Computed values

MnP-type NiSi [Pnma]
functional: OFR2
average volume per atom: 12 Å3/atom
experimental value: volume 12.10 Å³/atom (diffraction)

Eu9MgB20O41S2 [P6_3/m]
functional: BLYP
average volume per atom: 11 Å3/atom

Sr2ZnSn2OS6 [P-42_1m]
functional: GGA-PBE
average volume per atom: 26 Å3/atom

alpha-zinc silicate
functional: r2SCAN meta-GGA
average volume per atom: 12 Å3/atom
experimental value: volume 12.46 Å³/atom (diffraction)

rock-salt praseodymium arsenide
functional: LAK
average volume per atom: 29 Å3/atom
experimental value: volume 26.96 Å³/atom (diffraction)

Cs3Cu2I5 [Pnma]
functional: revTPSS
remark: it relaxed far from the starting structure
average volume per atom: 44 Å3/atom
experimental value: volume 42.61 Å³/atom (diffraction)

palmierite-type barium orthovanadate
functional: HSE06+D3
average volume per atom: 15 Å3/atom
experimental value: volume 15.70 Å³/atom (diffraction)

potassium telluride (K2Te) [Fm-3m]
functional: DFT-LDA
average volume per atom: 41 Å3/atom
experimental value: volume 46.50 Å³/atom (diffraction)

C12A7 (Ca12Al14O33) [I-4]
functional: B3LYP
average volume per atom: 15 Å3/atom

scheelite-type lithium gadolinium fluoride
functional: PBEsol, at 300 K with vibrations, on the crystal relaxed again in that
average volume per atom: 13 Å3/atom

europium diselenide (EuSe2) [I4/mcm]
functional: revPBE
average volume per atom: 27 Å3/atom

uranium trisilicide (USi3) [Pm-3m]
functional: B3LYP
average volume per atom: 17 Å3/atom
experimental value: volume 16.44 Å³/atom (diffraction)

rock-salt sodium fluoride
functional: rVV10
average volume per atom: 12 Å3/atom
experimental value: volume 12.44 Å³/atom (303 K, diffraction)

ceria (cerium dioxide)
functional: rev-vdW-DF2
average volume per atom: 13 Å3/atom
experimental value: volume 13.20 Å³/atom (diffraction)

cesium sodium bismuth chloride (Cs2NaBiCl6) [Fm-3m]
functional: GGA-PBE
average volume per atom: 34 Å3/atom
experimental value: volume 31.87 Å³/atom (298 K, diffraction)

B2 PdAl [Pm-3m]
functional: BEEF-vdW
average volume per atom: 15 Å3/atom

Co2SiO4 [Pnma]
functional: r2SCAN+D3
remark: D3 may have made this false
average volume per atom: 10 Å3/atom
experimental value: volume 10.51 Å³/atom (2 K, diffraction)

perovskite gadolinium scandate
functional: r2SCAN+D4
average volume per atom: 12 Å3/atom
experimental value: volume 12.47 Å³/atom (diffraction)

TiB [Pnma]
functional: LAK
average volume per atom: 11 Å3/atom
experimental value: volume 10.67 Å³/atom (diffraction)

gold(III) chloride (AuCl3) [P2_1/c]
functional: optB88-vdW
average volume per atom: 26 Å3/atom
experimental value: volume 26.81 Å³/atom (diffraction)

farringtonite (trimagnesium phosphate)
functional: r2SCAN meta-GGA
average volume per atom: 12 Å3/atom
experimental value: volume 10.99 Å³/atom (diffraction)

potassium triborate (KB3O5) [P2_1/c]
functional: r2SCAN+D3
average volume per atom: 12 Å3/atom

spinel iron chromium sulfide
functional: vdW-DF3-opt2
average volume per atom: 17 Å3/atom
experimental value: volume 17.85 Å³/atom (diffraction)

GdIn3 [Pm-3m]
functional: vdW-DF3-opt2
average volume per atom: 25 Å3/atom

fluorite CdF2 [Fm-3m]
functional: r2SCANh
average volume per atom: 13 Å3/atom
experimental value: volume 13.03 Å³/atom (diffraction)

A15 Nb3Ir
functional: GGA-PBE
average volume per atom: 17 Å3/atom
experimental value: volume 16.92 Å³/atom (diffraction)

A15 V3Ge [Pm-3n]
functional: GGA-PBE
average volume per atom: 14 Å3/atom
experimental value: volume 13.61 Å³/atom (diffraction)

M'-yttrium tantalate
functional: DFT-LDA
average volume per atom: 12 Å3/atom
experimental value: volume 12.25 Å³/atom (diffraction)

LaTi2Al20 [Fd-3m]
functional: HSEsol
average volume per atom: 17 Å3/atom
experimental value: volume 17.52 Å³/atom (298 K, diffraction)

orthorhombic calcium bromide
functional: PET-OMATPES (a learned potential that was trained on r2SCAN), at its own relaxed structure and not DFT's
average volume per atom: 33 Å3/atom
experimental value: volume 32.74 Å³/atom (diffraction)

LiF [Fm-3m]
functional: MACE-MPA-0 (a learned potential that was trained on PBE), at its own relaxed structure and not DFT's
average volume per atom: 9 Å3/atom
experimental value: volume 8.17 Å³/atom (diffraction)

Ni4B3 [Pnma]
functional: PET-OMATPES (a learned potential that was trained on r2SCAN), at its own relaxed structure and not DFT's
average volume per atom: 8 Å3/atom
experimental value: volume 8.36 Å³/atom (diffraction)